crystal; space group; case; method; remark; calculated band gap [eV]; lab value
gallium sesquisulfide (Ga2S3); No. 167; -; HSE06@PBE; -; 1.51; Ga2S3 (Cc): band gap 3.2 eV
Cd2SSe; I212121; -2% biaxial strain in the (001) plane; LDA; -; 0.47; -
1T-hafnium diselenide; No. 164; biaxially strained by +1% in the (0001) plane; HSE06; -; 0.95; unstrained HfSe2 (P-3m1): band gap 1.13 eV
Na2KAlF6; Fm-3m; -; r2SCAN; -; 6.21; -
GaCaGeH; No. 156; biaxially strained by +1% in the (0001) plane; HSE06@PBE; -; 0.89; -
ordered InP0.5As0.5; No. 115; +1.2% shear deformation between [110] and [001]; mBJ; -; 1.07; -
Sc2BN3; No. 156; -; revPBE; -; 1.73; -
MoSnS4; No. 187; -; HSE06; -; 0.53; -
ordered ZnTe0.5Se0.5; No. 187; at a pressure of 3 GPa; PBEsol; -; 0.00; ZnTe0.5Se0.5 (alloy, F-43m) at ambient pressure: band gap 2.12 eV
VSeO4; P21/c; no spin; r2SCAN; doubtful; 0.78; -
tausonite (strontium titanium oxide); -; under uniaxial strain of +2% in the [110] direction; HSE06; -; 3.26; unstrained SrTiO3 (Pm-3m): band gap 3.1 eV (powder, diffuse reflectance)
BaCd2P2; P-3m1; +0.8% biaxial strain in the (0001) plane; HSE06; -; 1.17; unstrained BaCd2P2 (P-3m1): band gap 1.46 eV (powder, photoluminescence)